According to LDA, modderite (CoAs) has a N(E) within ~0.2 eV of E_F of 0.789 states/eV per atom and a maximum site-projected spin moment of 0.000 μ_B.
At the r2SCAN level, the (010) surface of příbramite (CuSbSe2) (Pnma) (6.1 Å film) shows an IP of 5.13 eV. When CuSbSe2 (Pnma) is measured, the ionisation energy is 4.88 eV (hydrazine solution-processed film).
At the PBE level, Fe₄SbAs₃S₄ (P1) (remark: doubtful: it includes the strain energy of another functional's geometry) shows a mixing energy relative to FeSbS and FeAsS in the P21/c structure of 18.26 meV atom⁻¹.
At the PBEsol level, a Cd₂SeTe(11-20) slab (P3m1) (slab thickness = 8.9 Å) shows a surface energy σ of 0.23 J/m2.
At the PBEsol level, a RbKCu₂O₄(010) slab (Amm2) (slab thickness = 9.4 Å) shows a conduction band minimum below the vacuum level of 3.14 eV.
At the PBE0@PBE level, a Mg₂ZnO₃(010) slab (Immm) (slab thickness = 4.3 Å) shows an IP of 6.85 eV.
At the PBE level, a TiAlAs(010) slab (Fdd2) (slab thickness = 11.1 Å) shows a vacuum work function of 3.83 eV.
According to PBEsol, Ti₃Pt₂Pd₃Si₈ (Pm) has a lattice parameter a of 5.062 Å, a unit cell dimension b of 8.254 Å and a unit-cell edge length c of 5.442 Å.
At the PBEsol level, GaVC₂ (P6₃mc) shows a lattice parameter a of 3.317 Å.
According to RPBE, Hg_Au in L12 AuCu₃ (1/8 substitution) has a N(E) within ~0.4 eV of E_F of 0.304 states/eV per atom.
At the PET-OMat-S (machine-learned potential) level, MgZn₄SeTe₄ (Imm2) shows an average volume per atom of 29.2 Å^3/atom.
According to LDA, the (0001) surface of ω-Zr (P6/mmm) (14.5 Å film) (remark: doubtful: it includes the strain energy of another functional's geometry) has a surface energy σ of 2.21 J/m2. In experiments on Zr (α (hcp), P63/mmc), the mean surface energy is 1.9 J/m².
At the HSEsol level, an Al₃PAs₂(11-20) slab (P3m1) (slab thickness = 7.9 Å) shows a computed band gap E_g of 1.91 eV.
At the GFN1-xTB (tight binding) level, Si₇C (P-43m) shows a N(E) within ~0.4 eV of E_F of 0.214 states/eV per atom and a ΔH_mix from the Fd-3m end members C and Si of 172.6 meV atom⁻¹.
According to PBEsol, a Fe₂CoPd(110) slab (P4/mmm) (slab thickness = 7.6 Å) (remark: doubtful) has a spin polarization ratio near the Fermi energy of -55.89 %.
At the HSE06@PBE level, a Cd₂SSe(11-20) slab (P3m1) (slab thickness = 8.6 Å) shows a conduction band minimum below the vacuum level of 4.14 eV.
At the PBE level, CoAl₂ (I4/mmm) shows a B_0 of 142 GPa.
According to PBEsol, As_Sb in CsRbAgSbCl₆ (F-43m) (1/4 substitution) has a substitutional energy of 0.72 eV.
At the PET-MAD-S 1.6 (machine-learned potential) level, TaNb₄N₅ (I4/m) (remark: without LO-TO splitting) shows a highest-frequency Γ mode without LO–TO splitting of 565 cm⁻¹.
According to PBE+D3(BJ), SnPt₂Se₆ (C2/m) (remark: doubtful) has a N(E) within ~0.2 eV of E_F of 0.133 states/eV per atom.
At the r2SCAN level, an AlN(110) slab (F-43m) (slab thickness = 10.8 Å) shows a computed smallest direct gap of 3.318 eV. Experimentally, AlN (F-43m) has a smallest direct gap of 5.93 eV (film, spectroscopic ellipsometry).
At the LAK level, a RbAgHfTe₃(001) slab (P2₁/m) (slab thickness = 10.0 Å) shows a conduction band minimum below the vacuum level of 4.02 eV.
According to r2SCAN, a Cu₂O(111) slab (Pn-3m) (slab thickness = 12.2 Å) has a conduction band minimum below the vacuum level of 4.13 eV. Measurements on Cu2O (cuprite, Pn-3m) find an electron affinity of 3.1 eV (300 K, approximate).
At the PET-OMat-S (machine-learned potential) level, GaAl4As5 (Imm2) shows an E_form of -0.45 eV per atom.